First-principles data

strontium tantalum oxide (Sr6TaO8) (Fm-3m, no. 225) (-2% (001) biaxial strain) was studied in r²SCAN, where its theoretical energy band gap equals 0.0 eV.
Within MS-B86bl, the Hf-Ta-Ti-Cr compound Hf2TaTiCr8 (P-4m2, no. 115) is found to have a theoretical energy band gap of 0.0 eV.
AlB5N6 (P3m1, no. 156) (at 9 GPa) was studied in GFN1-xTB (tight binding), where its theoretical energy band gap equals 0.9 eV.
Within PBEsol, Au6Mn5 (Immm) (at 16 GPa) is found to have a theoretical energy band gap of 0.0 eV.
TiNiSi4 (F222) was studied in HSE06, where its theoretical energy band gap equals 0.0 eV.
AgTlBr2Cl2 (Cm, no. 8) was studied in rev-vdW-DF2, where its theoretical energy band gap equals 0.4 eV.
MnPd8 (I4/mmm) (no spin) was studied in HSE06, where its theoretical energy band gap equals 0.0 eV.
tin indium telluride (Sn2In2Te5) (P3m1, no. 156) (ordering with P3m1 symmetry, 21% of pairs unlike) was studied in rev-vdW-DF2, where its theoretical energy band gap equals 0.0 eV.
Ta2IrAl5 (C2/m) (+3.6% uniaxial strain along [010], other dimensions held) was studied in PBEsol, where its theoretical energy band gap equals 0.0 eV.
Within B3LYP, corundum-type Mg4Ta2O9 (P-3c1) is found to have a theoretical energy band gap of 6.3 eV.
Within LDA, hafnium gold zinc carbide (Hf4AuZnC2) (P-6m2, no. 187) is found to have a theoretical energy band gap of 0.0 eV.
Within LDA, Al7N2P2As3 (Cm) (on the lattice of Ga7N2P2As3) is found to have a theoretical energy band gap of 0.9 eV.
AlSe2 (P1) (on the lattice of GaSe2) was studied in GLLB-SC, where its theoretical energy band gap equals 2.3 eV.
Ga3AlO6 (Cmc21) was studied in M06-SX, where its theoretical energy band gap equals 4.4 eV. In the lab, Al0.5Ga1.5O3 (alloy, monoclinic beta, C2/m) shows a band gap of 5.15 eV (film, XPS energy loss onset).
Within HSE06, the Ta-Ir compound Ta2Ir (I4/mmm, no. 139) (+1% uniaxial deformation along [001]) is found to have a theoretical energy band gap of 0.0 eV.
Within HSE06, ordered Cd0.25Hg0.5Zn0.25Te (R3m, no. 160) is found to have a theoretical energy band gap of 0.7 eV.
CuGeF4 (C2/c) (at 3 GPa) was studied in PBEsol, where its theoretical energy band gap equals 0.0 eV.
titanium niobium chromium nitride (TiNb3CrN5) (Imm2, no. 44) was studied in PBEsol, where its theoretical energy band gap equals 0.0 eV.
Within r²SCAN, anti-CdI2-type dititanium oxide (+1% uniaxial deformation along [0001]) is found to have a theoretical energy band gap of 0.0 eV.
Within LDA, calcium mercury oxide (Ca2HgO3) (P-3m1, no. 164) is found to have a theoretical energy band gap of 1.3 eV.
Sr2LuSbO6 (C2/m, no. 12) was studied in TASK, where its theoretical energy band gap equals 5.4 eV.
vanadium tantalum carbide (V4TaC5) (I4/m, no. 87) was studied in HSE06, where its theoretical energy band gap equals 0.0 eV.
the Ag-Cu-Ni-Sn compound Ag4CuNiSn2 (Pm, no. 6) (+1% uniaxial deformation along [100]) was studied in BLYP (remark: doubtful: it relaxed to a cell whose proportions differ from the given one's by over 8%), where its theoretical energy band gap equals 0.0 eV.
Within PBEsol, high cristobalite (silicon dioxide) is found to have a theoretical energy band gap of 5.5 eV. In experiments on SiO2 (quartz, P3121), the band gap is 9.0 eV (approximate).
yttrium indium aluminum nitride (YInAl2N4) (C2/m, no. 12) was studied in HSE06, where its theoretical energy band gap equals 3.0 eV.
Within HSE06, TeO3 (R-3c) (+6.75% shear strain between [1-100] and [11-20]) is found to have a theoretical energy band gap of 2.9 eV. In the lab, unstrained TeO3 (VF3-type rhombohedral (phase I, beta-TeO3), R-3c) shows a band gap of 3.25 eV (powder).
carbon dioxide (Cmce, no. 64) (at 4 GPa) was studied in r2SCAN+D3(BJ), where its theoretical energy band gap equals 7.2 eV.
Within LDA, gold platinum cobalt germanide (AuPt2CoGe2) (P-6m2, no. 187) is found to have a theoretical energy band gap of 0.0 eV.
Within optB88-vdW, PtPdSi2 (P21/m) (-1% biaxial strain in the (100) plane) is found to have a theoretical energy band gap of 0.0 eV.
Within HSE06, Mg4Zn4S7Se (P3m1) (+3% biaxial strain in the (10-10) plane, other dimensions held) is found to have a theoretical energy band gap of 2.8 eV.
Within MS2, simple cubic arsenic is found to have a theoretical energy band gap of 0.0 eV. Experiment gives As (grey amorphous) a band gap of 1.2 eV (300 K).
the Mn-Ga-Al compound MnGa2Al6 (P-6, no. 174) was studied in r²SCAN, where its theoretical energy band gap equals 0.0 eV.